First-principles data

Calculations on Cs₂Pt₃S₂Se₂ (Fmm2) (uniaxial strain ε = -3% along [100]) with DFT-PBEsol yield a hole effective mass (harmonic mean over directions) of 0.999 m₀, a ΔE vs. the undeformed cell of 3.091 meV atom⁻¹ and a stress along the uniaxial loading direction (positive for tension) of -1.180 GPa.
Calculations on TaNbW₂S₈ (Cmmm) with PET-OMAD-S (machine-learned potential) yield a frequency of the lowest Γ-point optical mode (negative values denote imaginary frequencies) of 50.45 1/cm.
With PET-OMat-S (machine-learned potential), we obtain for rutile germania (P4₂/mnm) (-2% biaxial strain parallel to (001)) a ΔE vs. the undeformed cell of 8.143 meV atom⁻¹ and a mean biaxial stress (tension positive) of -7.004 GPa.
Calculations on In₂GaAlO₆ (P-6m2) (uniaxial strain ε = +0.75% along [0001]) with DFT-PBEsol (remark: without LO-TO splitting) yield an ω_max(Γ) of 705 1/cm.
With DFT-PBEsol, we obtain for B2 AlRh (Pm-3m) (remark: without LO-TO splitting) an ω_max(Γ) of 290 1/cm.
Calculations on hcp Ir (P63/mmc) (-1% biaxial strain in the (0001) plane) with DFT-PBEsol yield a cell volume per atom of 14 Å³ per atom. Measurements on unstrained Ir (Fm-3m) find a volume of 14.15 Å³/atom (diffraction).
Calculations on Re₂MoO₉ (Cmmm) (keeping the W₂MoO₉ lattice) with DFT-PBE yield an average nearest-neighbor distance ⟨d_NN⟩ of 1.905 Å and an average of the 6 shortest interatomic distances from the Re site of 1.909 Å.
With DFT-PBE, we obtain for rock-salt SrTe (Fm-3m) (+1.6% biaxial strain in the (001) plane) a hole effective mass (harmonic mean over directions) of 0.353 m₀, a ΔE vs. the undeformed cell of 5.533 meV atom⁻¹ and a mean biaxial stress (tension positive) of 1.309 GPa.
With rVV10, we obtain for Ge₅C₇ (P3m1) a cell volume per atom of 12 Å³ per atom.
Calculations on Ta3NbTi2C6 (C2) (at 10 GPa) with DFT-PBE yield a longest center-to-vertex distance in the C coordination polyhedron of 2.230 Å and a volume change of -3.115 %.
With optB88-vdW, we obtain for CdP2SnS6 (R-3) (R-3 order with 100% unlike pairs) (remark: doubtful: it includes the strain energy of another functional's geometry) a ΔE vs. R3 order of 1.253 meV atom⁻¹.
With DFT-PBE, we obtain for K2TaNbO6 (Fm-3m) a cell volume per atom of 13 Å³ per atom.
Calculations on ilmenite CoMnO₃ (uniaxial strain ε = +3% along [0001]) with DFT-PBEsol yield a length of lattice vector a of 4.769 Å, a unit-cell edge length c of 14.06 Å, a density ρ of 5.824 g/cm3, an average nearest-neighbor distance ⟨d_NN⟩ of 1.875 Å, a shortest center-to-vertex distance in the O coordination polyhedron of 1.858 Å and a longest center-to-vertex distance in the O coordination polyhedron of 2.129 Å. As measured, unstrained CoMnO3 (ilmenite, R-3) has a = 4.933, c = 13.71 Å (298 K).
Calculations on a two-dimensional crystal of gallium(II) selenide (GaSe) (+0.5% uniaxial strain along the shortest lattice vector) with DFT (LDA) yield a ΔE vs. the undeformed cell of 0.178 meV atom⁻¹ and a uniaxial stress as force per unit width (positive for tension) of 0.379 N/m.
Calculations on MnCoNi₂ (Pmmm) with DFT-r2SCAN yield a density of electronic states g(E) within roughly 0.2 eV on either side of the Fermi level of 0.537 states/eV per atom, a mean Fermi velocity ⟨v_F⟩ of 4.217 10⁵ m/s, a spin polarisation of the electronic states near the Fermi level of -44.56 % and a largest atomic spin magnetic moment of 3.619 μB.
With DFT-PBEsol, we obtain for LaTa3O9 (C2/m) (remark: doubtful) a hole effective mass (harmonic mean over directions) of 1.633 m₀.
With SevenNet-l3i5 (machine-learned potential), we obtain for Mg2Zn2S3Se (P3m1) an elastic constant C44 of 17.35 GPa, a Poisson's ratio from the Hill-averaged bulk and shear moduli of 0.342, a v_L (polycrystal) of 5.106 km/s, a transverse wave speed c_T in a polycrystalline solid of 2.505 km/s and a Debye temperature Θ_D from the average sound velocity of 296.3 K.
Calculations on AlBN2 (Pmm2) (at 3 GPa) with rVV10 yield a m_e* of 0.48 m₀.
Calculations on Ni2PtCuAl2 (P-4m2) (at 10 GPa) with DFT (LDA) yield a density of electronic states g(E) within roughly 0.2 eV on either side of the Fermi level of 0.579 states/eV per atom.
With GW (G0W0@PBE), we obtain for AlN (Fm-3m) (at 3 GPa) a computed electronic band gap of 6.2 eV. When AlN (P63mc) at ambient pressure is measured, the band gap is 6.02 eV.
With DFT-PBEsol, we obtain for HfSn₂SiO₈ (Cmm2) (uniaxial strain ε = -1.5% along [010]) a cell volume per atom of 11 Å³ per atom.
Calculations on TaW₃Ag (Cm) (at a pressure of 2.5 GPa) with EAM (force field) yield a cell volume per atom of 17 Å³ per atom.
With DFT-PBE, we obtain for Cu₂MnTiS₄ (I-42m) (remark: not the ground state) a magnetization M of 0.6 μB per atom.
Calculations on PbMgSSe (P4/mmm) with DFT-PBEsol yield a computed electronic band gap of 0.0 eV.
Calculations on In₂AlSb₃ (Imm2) with DFT-PBE yield a cell volume per atom of 34 Å³ per atom.
Calculations on Li (Im-3m) (started as I-43d) with PET-OMat-S (machine-learned potential) yield a Poisson's ratio from the Hill-averaged bulk and shear moduli of 0.369. In experiments on it, the Poisson's ratio is 0.381 (acoustic pulse-echo).
With PET-OMat-S (machine-learned potential), we obtain for Hf₂Zr₃N₅ (C2/m) (under +3% shear between [001] and [010]) a ΔE vs. the undeformed cell of 5.399 meV atom⁻¹ and a stress in shear of 4.872 GPa.
Calculations on Ba4HfZrTi2O12 (I4/mmm) (+1% biaxial strain in the (001) plane, other dimensions held) with DFT-PBEsol yield a computed smallest valence-to-conduction band gap at the same k-point of 2.292 eV.
With rigid-ion Morse (force field), we obtain for Ba2ZrSnO6 (P4/mmm) (+0.5% biaxial strain in the (001) plane) a ΔE vs. the undeformed cell of 0.806 meV atom⁻¹ and a mean biaxial stress (tension positive) of 1.760 GPa.
Calculations on In₂PAs (P-4m2) (uniaxial strain ε = +1.5% along [001]) with DFT-PBEsol yield a length of lattice vector a of 4.213 Å, a unit-cell edge length c of 6.063 Å, a density ρ of 5.176 g/cm3, an average nearest-neighbor distance ⟨d_NN⟩ of 2.581 Å, a shortest center-to-vertex distance in the In coordination polyhedron of 2.566 Å and a longest center-to-vertex distance in the In coordination polyhedron of 2.625 Å.
With DFT (LDA), we obtain for GeSnSSe (R3m) (+2% biaxial strain parallel to (0001)) a ΔE vs. the undeformed cell of 5.314 meV atom⁻¹ and a mean biaxial stress (tension positive) of 1.891 GPa.
With GFN1-xTB (tight binding), we obtain for InGaN₂ (P-4m2) (+1% biaxial strain parallel to (001)) a ΔE vs. the undeformed cell of 1.053 meV atom⁻¹ and a mean biaxial stress (tension positive) of 1.116 GPa.